First-principles data

CrAsSe4 (C2/m) was studied in r²SCAN+rVV10, where its exfoliation energy (E_exf) equals 19.6 meV Å⁻², its exfoliation energy E_exf equals 74 meV atom⁻¹, its exfoliation energy E_exf referenced to a more stable stacking sequence equals 19.9 meV Å⁻², its monolayer density of states at the Fermi level equals 0.26 per eV per atom and its monolayer work function equals 5.84 eV.

Sr2SeCl2 (R-3m) was studied in r²SCAN+rVV10, where its ΔH_f equals -2.65 eV atom⁻¹.

Within r²SCAN with HSE06 band edges, a Li_i center in SiO2 (I-42d, no. 122) (remark: further charges may be stable) is found to have a number of unpaired electrons (q = +1) of 0.00 and a number of unpaired electrons (q = 0) of 1.

Cr on La's site in hexagonal La2O3 (P-3m1) was studied in HSE06 hybrid DFT, where its charge-state transition level (3+/2+) referenced to the VBM equals 0.98 eV, its charge-state transition level (3+/2+) under the CBM equals 4.30 eV, its charge-state transition level (2+/+) referenced to the VBM equals 1.27 eV, its charge-state transition level (2+/+) under the CBM equals 4.01 eV, its charge-state transition level (+/0) referenced to the VBM equals 2.82 eV and its charge-state transition level (+/0) under the CBM equals 2.46 eV.

Within r²SCAN+rVV10 with HSE06 band edges, a H_i center in ordered Mg0.75Zn0.25Se (P-43m, no. 215) is found to have a charge-state transition level (+/-) referenced to the VBM of 1.88 eV and a charge-state transition level (+/-) under the CBM of 1.37 eV.

Within r2SCAN meta-GGA, the (010) LiInW2O8 surface (C2/c, no. 15) (top layer 4 O, then In, from the bulk band edges) is found to have a valence band maximum below the vacuum level of 7.57 eV.

A Eu_Pb center in Pb3ZrTi2O9 (Pmm2, no. 25) (1a (0, 0, 0)) was studied in r²SCAN with HSE06 band edges, where its number of unpaired electrons (q = +1) equals 6 and its number of unpaired electrons (q = 0) equals 7.

Within r2SCAN meta-GGA, a random alloy of Co0.5Cr0.5Si (P213) is found to have a ΔH_f of -0.28 eV atom⁻¹.

Within r2SCAN meta-GGA, the (110) VMo2O6 surface (P4_2/mnm, no. 136) (top layer O, then 2 O) is found to have an outward relaxation of surface O atoms relative to the slab center of -0.11 Å.

A Vac_O center in SrZr4(AsO4)6 (R-3, no. 148) (18f (0.01, 0.18, 0.09)) was studied in DD-RSH-CAM, where its charge-state transition level (2+/0) referenced to the VBM equals 4.43 eV and its charge-state transition level (2+/0) under the CBM equals 4.55 eV.

Within r²SCAN+rVV10, PaOSeCl (R3m, no. 160) is found to have an exfoliation energy (E_exf) of 16.5 meV Å⁻², an exfoliation energy E_exf of 53 meV atom⁻¹ and a vacuum potential jump across the isolated layer of 0.08 eV.

the (001) ordered CaTe0.2Se0.8 surface (I4/m, no. 87) (top layer Ca5TeSe4, then Ca5TeSe4, from the bulk band edges) was studied in r²SCAN+rVV10, where its electron affinity equals 2.61 eV.

the (01-15) Ba2MnB6O12 surface (R-3, no. 148) (top layer O, then O, O and B) was studied in r²SCAN+U, where its local magnetic moment of the topmost Mn atoms equals 4.10 μ_B.

Within r²SCAN+rVV10, a random solid solution of In0.625Ga0.375Se (P-6m2, no. 187) is found to have an average In–In nearest-neighbor distance of 2.76 Å, an average indium–gallium nearest-neighbour (NN) separation of 2.62 Å, an average indium–selenium nearest-neighbour (NN) separation of 2.64 Å, an average Ga–Ga nearest-neighbor distance of 2.47 Å and an average gallium–selenium nearest-neighbour (NN) separation of 2.47 Å.

Within r²SCAN with HSE06 band edges, interstitial O in ZnO (P63mc) (in the growth that favours it most) is found to have a formation energy with the Fermi level at midgap of 3.14 eV.

A random solid solution of GdAl0.25Sc0.75O3 (Pnma, no. 62) was studied in r2SCAN meta-GGA, where its mixing energy equals 19.0 meV atom⁻¹, its enthalpic interaction parameter equals 0.507 eV per shared site, its total spin moment per atom equals 0.00 μB per atom, its calculated density equals 6.80 g/cm^3 and its departure of the cell volume from Vegard's law (positive if larger) equals 0.4 %.

ordered In0.75Ga0.25P (P-43m, no. 215) was studied in r2SCAN meta-GGA, where its computed band gap equals 1.22 eV. Experiment gives In0.75Ga0.25P (P63mc) a band gap of 1.6 eV (nanostructure, 10 K, photoluminescence assigned to band-to-band emission).

Within r2SCAN meta-GGA, a Vac_Fe× center in Ca2CuFeO3S (P4/nmm, no. 129) (Fe-rich) is found to have a formation energy E_f of 3.60 eV.

Within r²SCAN+rVV10 with HSE06 band edges, a Zr_Sc center in ScVTe2O8 (P2_1/c, no. 14) (remark: further charges may be stable) is found to have a 0–0 transition energy for hole capture starting from charge state 0 of 3.19 eV, a lattice relaxation energy for hole capture by the 0 charge state of 0.98 eV, a mean energy of the phonons coupled to hole capture by a centre of charge 0 of 75 meV, a lower bound to the Huang-Rhys S factor for hole capture at a centre in charge state 0 of 13.1, a classical energy barrier for hole capture by multiphonon emission at charge 0 of 1.24 eV and an emission peak energy for radiative hole capture in charge state 0 of 2.21 eV.

Within r²SCAN with HSE06 band edges, vanadium incorporated on the Zr sublattice in KCuZrS3 (Cmcm, no. 63) (in the growth environment that most promotes this defect) is found to have an E_f(q = +1, E_F = E_VBM) of 0.63 eV, an E_f(q = 0, E_F = E_VBM) of 0.75 eV, an E_f(q = -1, E_F = E_VBM) of 1.35 eV and an E_f(q = -2, E_F = E_VBM) of 2.56 eV.

A C_Sb center in Sr3SbBO3 (P6_3/mmc, no. 194) was studied in HSE06 hybrid DFT, where its charge-state transition level (2+/+) referenced to the VBM equals 0.27 eV, its charge-state transition level (2+/+) under the CBM equals 2.65 eV, its charge-state transition level (+/0) referenced to the VBM equals 1.10 eV, its charge-state transition level (+/0) under the CBM equals 1.83 eV, its charge-state transition level (0/-) referenced to the VBM equals 1.69 eV and its charge-state transition level (0/-) under the CBM equals 1.24 eV.

Within r2SCAN meta-GGA, the (010) face of Zn2VO3(PO4) (Cm, no. 8) (top layer Zn, then O) is found to have a computed E_g(surface) of 2.43 eV.

Within r2SCAN meta-GGA, the (001) ZnScInS4 surface (Imma, no. 74) (top layer a half-occupied layer of Zn, then Sc2S4, from the bulk band edges) is found to have an electron affinity of 4.48 eV.

the (100) Ca3Fe3N5 surface (P-1, no. 2) (top layer N, then Ca) was studied in r2SCAN meta-GGA, where its outward relaxation of surface N atoms relative to the slab center equals -0.01 Å.